First-principles data

OFR2 run on Fe6ZnGe [P4/mmm, No. 123], under biaxial strain of +1.6% in the (001) plane finished: net moment = 1.77 μB per atom
r²SCAN-L run on FeAu3 [Pmmn, No. 59], constrained to the TaAu3 lattice finished: net moment = 0.81 μB per atom [experiment: unstrained FeAu3 (alloy, Fm-3m): saturation moment per atom 0.725 μB]
BEEF-vdW run on Fe3Ge [Pm-3m, No. 221], uniaxial ε_[111] = -3%, ε_⊥ = 0 finished: net moment = 1.60 μB per atom [experiment: unstrained Fe3Ge (cubic L1_2 (ε1), Pm-3m): saturation moment per atom 1.65 μB (0 K)]
LDA+SOC run on Sc3FeO [Pm-3m, No. 221] finished: net moment = 0.25 μB per atom
GGA-PBEsol run on LiCo2Si [Fm-3m, No. 225], constrained to the MnCo2Si lattice finished: net moment = 0.00 μB per atom
HSE12s run on Ge2MnSe4 [R-3m, No. 166] finished: net moment = 0.55 μB per atom
GGA-PBEsol run on Gd2Si2O7 [C2/m], at 20 GPa finished: net moment = 1.27 μB per atom
r²SCAN run on ZrV2N3 [P4/mmm, No. 123] finished: net moment = 0.58 μB per atom
GGA-PBEsol run on Mn4SSe3 [Cm], on the lattice of Zn4SSe3 finished: net moment = 2.24 μB per atom
DFT-LDA run on VCu4 [C2/m] (remark: not the ground state) finished: net moment = 0.00 μB per atom
WC run on L12 CrNi3, +1% uniaxial deformation along [001] finished: net moment = 0.55 μB per atom
AM05 run on CePdP [P63/mmc] finished: net moment = 0.31 μB per atom
HSE run on FeMnO3 [R-3, No. 148] finished: net moment = 0.20 μB per atom
r²SCAN run on rhombohedral LaFeO3 [R-3c], -3% uniaxial strain along [0001], other dimensions held finished: net moment = 0.94 μB per atom [experiment: unstrained LaFeO3 (orthorhombic perovskite, Pnma): saturation moment per atom 0.0088 μB (single crystal, in a saturating field, weak ferromagnetic moment of canted antiferromagnet, bulk)]
GGA-PBEsol run on AgMnO2 [C2/m, No. 12], under biaxial strain of -2% in the (100) plane (remark: not the ground state) finished: net moment = 0.99 μB per atom
DFT-LDA run on HfMnAu4 [P4/mmm, No. 123] finished: net moment = 0.67 μB per atom
GGA-PBEsol run on Fr2MoCuI6 [Fm-3m, No. 225], at a pressure of 0.5 GPa (remark: not the ground state) finished: net moment = 0.30 μB per atom
GGA-PBEsol run on L12 Ni3Fe, under biaxial strain of +2.4% in the (001) plane finished: net moment = 1.19 μB per atom [experiment: unstrained Ni3Fe (Cu3Au type, Pm-3m): saturation moment per atom 1.2 μB (ordered, approximate)]
SCAN+rVV10 run on Ni2Si [Fm-3m, No. 225], constrained to the Ir2Si lattice finished: net moment = 0.12 μB per atom
rMGGAC run on NbMoSeTe3 [P3m1, No. 156] (remark: doubtful: the run may have ended in a false, metastable or unconverged electronic or spin state) finished: net moment = 0.00 μB per atom
r²SCAN run on ZrV3Ru4 [Im-3m] finished: net moment = 0.33 μB per atom
DFT-LDA run on BaVNiAs2 [I-4m2, No. 119] finished: net moment = 0.20 μB per atom
r²SCAN+SOC run on hexagonal close-packed Ni, applied [1-100]–[11-20] shear of +4.5% finished: net moment = 0.68 μB per atom [experiment: unstrained Ni (Fm-3m): saturation moment per atom 0.6 μB (bulk value)]
HSE run on CaCe2ZrO6 [R-3] finished: net moment = 0.20 μB per atom
vdW-DF-cx run on Cu2Sb-type MnAlGe [P4/nmm, No. 129] finished: net moment = 0.69 μB per atom [experiment: saturation moment per atom 0.567 μB (Cu2Sb type)]
GGA-PBEsol run on Mo8FeW [P-1, No. 2] (remark: not the ground state) finished: net moment = 0.25 μB per atom
r²SCAN run on HfMn2Pt9 [P-3m1, No. 164] finished: net moment = 0.79 μB per atom
rMS-RPBEl run on Cu2CoSiS4 [I-42m, No. 121] (remark: not the ground state) finished: net moment = 0.38 μB per atom
r²SCAN+D3(BJ) run on InGaAlVAs4 [Pm, No. 6], uniaxial ε_[100] = +2.4%, ε_⊥ = 0 finished: net moment = 0.25 μB per atom
PBEsol+SOC run on CsCl-type CoFe finished: net moment = 2.24 μB per atom [experiment: saturation moment per atom 2.35 μB (CuZn type, 0 K, ordered state)]
DFT-LDA run on PtCoSi [F-43m, No. 216], constrained to the PtPdSi lattice finished: net moment = 0.00 μB per atom
GGA-PBEsol run on TiAg5 [P4/mmm, No. 123], constrained to the ZrAg5 lattice finished: net moment = 0.14 μB per atom